DFT results

SrHfO3 [Pnma]
functional: r²SCAN0
calculated band gap: 7.03 eV
experiment: SrHfO3 (Pnma): band gap = 6.1 eV (film, spectroscopic ellipsometry)

Cu7TiTa7TcN16 [#12]
functional: hybrid DFT (HSE06)
calculated band gap: 1.19 eV

Pr2SeS2 [Pnma]
functional: hybrid DFT (HSE06)
remark: 4f levels left out
calculated band gap: 1.23 eV

NiW4S8 [P63mc]
functional: DFT (r2SCAN)
calculated band gap: 0.33 eV

Y3NiPd [#12]
functional: DFT (r2SCAN)
calculated band gap: 0.00 eV

diamond cubic Si [Fd-3m]
functional: DFT (r2SCAN)
calculated band gap: 0.78 eV
experiment: band gap = 1.12 eV (cubic, 298 K)

iron(III) tantalate [#13]
functional: hybrid DFT (HSE06)
calculated band gap: 3.65 eV

LaReOsSi2 [I-4m2]
functional: DFT (r2SCAN)
calculated band gap: 0.00 eV

AlSiTe3 [#162]
functional: HSE06 with spin-orbit coupling
calculated band gap: 1.46 eV

Na12V4O15(O2) [#1]
functional: DFT (r2SCAN)
calculated band gap: 3.49 eV

TiSi5N8 [#6]
functional: hybrid DFT (HSE06)
calculated band gap: 3.46 eV

aluminum monotelluride [#166]
functional: hybrid DFT (HSE06)
calculated band gap: 1.45 eV